Calculated properties

1. 2H-InAs: r²SCAN+rVV10 (remark: without LO-TO splitting) highest zone-center phonon 215 cm⁻¹; vs expt.: InAs (P63mc): highest zone-centre phonon 217.2 cm⁻¹ (nanostructure, 78 K, Raman scattering)
2. hexagonal ZnTe (space group P6₃mc, #186), +3% equibiaxial strain in (0001), other strain components zero: LDA (remark: doubtful: it includes the strain energy of another functional's geometry) energy relative to the unstrained cell 36.35 meV/atom
3. BiSb₃Se₆, two-dimensional structure, biaxially strained in plane by +0.75%: revPBE electron affinity 4.8 eV
4. half-Heusler TaFeSb: GGA-PBEsol bulk modulus 195 GPa
5. LaYAl₂O₆ (space group R32, #155): GGA-PBEsol (remark: without LO-TO splitting) highest zone-center phonon 755 cm⁻¹
6. Sn₂CGe (space group P3m1, #156): GGA-PBE computed band gap 0.0 eV
7. LuFe₂B₂C (space group I4/mmm, #139): PET-OMat-S (machine-learned potential) bulk modulus 176 GPa
8. TaNb2N3 (space group Immm): GGA-PBE lattice constant a 3.127 Å, lattice constant b 4.417 Å, lattice constant c 9.395 Å, density 10.46 g/cm³, mean distance to the nearest neighbour 2.188 Å